Q: What does DFT-r2SCAN give for LaMoN3 (Pmc21)?
A: The electron effective mass is 0.60 m_e.

Task: estimate the DFT-PBEsol result for tetragonal MgLiCsTe$_2$ (I-4m2, No. 119).
Answer: formation energy -1.07 eV/atom

Q: What does DFT-HSE06 give for rhombohedral CsO$_3$Br (R3m, No. 160)?
A: The volume is 21.2 Å³/atom.

Q: What does DFT-PBEsol give for trigonal AlNi$_2$Si$_2$ (P-3m1, No. 164)?
A: The volume is 12.5 Å³/atom.

Q: What does SCAN+rVV10 give for rhombohedral AlScN$_2$ (R-3m, No. 166) ([11-20] axis strained uniaxially by -0.8%)?
A: The energy relative to the unstrained cell is 0.902 meV/atom and the uniaxial stress, positive in tension is -3.469 GPa.

Q: What does DFT-PBEsol give for NbRh2Al (P4/mmm)?
A: The density of states within about 0.2 eV of the Fermi level is 0.535 states/eV per atom, the mean Fermi velocity is 5.746 10⁵ m/s, the shear modulus (Hill average) is 114.1 GPa, the Young's modulus (Hill average) is 293.5 GPa, the elastic constant C11 is 399.6 GPa and the elastic constant C12 is 117.3 GPa.

Q: What does DFT-r2SCAN give for rhombohedral TiNa$_2$TeO$_6$ (R3, No. 146) (-2.4% isotropic strain within the (0001) plane)?
A: The volume is 12.0 Å³/atom.

Task: estimate the DFT-HSE06 result for rhombohedral PbSi$_3$Ge$_4$ (R3m, No. 160).
Answer: density of states within about 0.2 eV of the Fermi level 0.067 states/eV per atom

Q: What does DFT-PBEsol give for ferroelectric NbLiO$_3$ (R3c, No. 161) (-1% isotropic strain within the (0001) plane) (remark: without LO-TO splitting)?
A: The highest zone-center phonon is 880 cm-1.
Experiment gives unstrained NbLiO3 (R-3) a highest zone-centre phonon of 738 cm⁻¹ (powder, Raman scattering).

Task: estimate the DFT-r2SCAN result for orthorhombic AlGaP$_2$ (Pmm2, No. 25).
Answer: formation energy -0.63 eV/atom

Task: estimate the r2SCAN+D3(BJ) result for tetragonal MoHgSr$_2$O$_6$ (I4/m, No. 87).
Answer: electron effective mass 0.46 m_e

Task: estimate the DFT-PBEsol result for Y2SH4 (R-3m) (remark: without LO-TO splitting).
Answer: highest zone-center phonon 1269 cm-1

Task: estimate the PET-OMat-S (machine-learned potential) result for monoclinic InCrAg$_2$O$_4$ (C2/m, No. 12) (remark: not the ground state).
Answer: highest zone-centre vibration of the computed cell 631.4 cm⁻¹

Task: estimate the DFT-HSE06 result for cubic InCoRuSc (F-43m, No. 216).
Answer: elastic constant C44 82.86 GPa, Poisson's ratio (Hill average) 0.288, longitudinal speed of sound in a polycrystal 5.532 km/s, transverse speed of sound in a polycrystal 3.019 km/s and elastic Debye temperature 401.4 K

Q: What does optB88-vdW give for trigonal SnInCaH (P3m1, No. 156)?
A: The lowest optical phonon at the zone centre (negative if imaginary) is 89.04 cm⁻¹.

Task: estimate the GFN1-xTB (tight binding) result for hexagonal MoWS$_4$ (P-6m2, No. 187) (+1.5% isotropic strain within the (0001) plane) (remark: doubtful: it relaxed to a cell whose proportions differ from the given one's by over 8%).
Answer: energy relative to the unstrained cell 5.100 meV/atom and mean in-plane stress, positive in tension 3.053 GPa

Q: What does DFT-HSE06 give for tetragonal In$_5$PAs$_4$ (I-4m2, No. 119) (+1.2% isotropic strain within the (001) plane)?
A: The theoretical band gap is 0.38 eV.

Task: estimate the DFT-r2SCAN result for orthorhombic Cd$_7$S$_3$Te$_4$ (Imm2, No. 44).
Answer: theoretical smallest direct gap 0.645 eV

Task: estimate the DFT-HSE06 result for tetragonal Ru$_2$CaSb$_2$ (I4/mmm, No. 139).
Answer: formation energy -0.53 eV/atom

Q: What does SevenNet-l3i5+D3(BJ) (machine-learned potential) give for orthorhombic Ca$_2$SrBaGe$_2$ (Pmn2$_1$, No. 31)?
A: The volume is 31.1 Å³/atom.

Task: estimate the PBEsol+D3(BJ) result for trigonal Mg$_2$CaP$_2$ (P-3m1, No. 164) ([0001] axis strained uniaxially by -1.2%).
Answer: volume 20.4 Å³/atom

Q: What does MACE-MPA-0 (machine-learned potential) give for orthorhombic Ga$_3$AlN$_4$ (Amm2, No. 38)?
A: The volume is 11.9 Å³/atom.

Task: estimate the BEEF-vdW result for HfTi2GaB (P4/mmm).
Answer: elastic constant C33 320.8 GPa, elastic constant C44 68.66 GPa, Poisson's ratio (Hill average) 0.209, longitudinal speed of sound in a polycrystal 5.929 km/s, transverse speed of sound in a polycrystal 3.597 km/s and elastic Debye temperature 464.9 K

Q: What does optB86b-vdW give for orthorhombic FeMn$_2$Si (Pmmm, No. 47) (remark: doubtful)?
A: The magnetic moment is 0.51 μB/atom.

Q: What does DFT-PBEsol give for trigonal NiRu$_3$Mo$_2$ (P3m1, No. 156)?
A: The formation energy is 0.10 eV/atom.

Task: estimate the EAM (force field) result for orthorhombic Ag$_5$Pt (Cmmm, No. 65).
Answer: lowest optical phonon at the zone centre (negative if imaginary) 86.76 cm⁻¹

Task: estimate the DFT-r2SCAN result for Ge7S2SeTe4 (R3m).
Answer: lattice constant a 4.037 Å, lattice constant c 75.40 Å, density 5.439 g/cm³ and mean distance to the nearest neighbour 2.705 Å

Q: What does DFT-PBEsol give for rhombohedral Sn$_2$GaCuO$_6$ (R3, No. 146)?
A: The bulk modulus is 157 GPa.

Q: What does SCAN+rVV10 give for LaAuZnP2 (P3m1)?
A: The density of states within about 0.2 eV of the Fermi level is 0.061 states/eV per atom.

Q: What does DFT-PBEsol give for tetragonal MoTi$_2$ZrGe$_2$ (P4mm, No. 99)?
A: The formation energy is -0.54 eV/atom.

Q: What does DFT-r2SCAN give for tetragonal Cu$_2$PS$_4$ (I-42m, No. 121)?
A: The volume is 19.4 Å³/atom.

Q: What does DFT-HSE06 give for hexagonal Ge$_3$C (P6$_3$mc, No. 186) (remark: without LO-TO splitting)?
A: The highest zone-center phonon is 643 cm-1.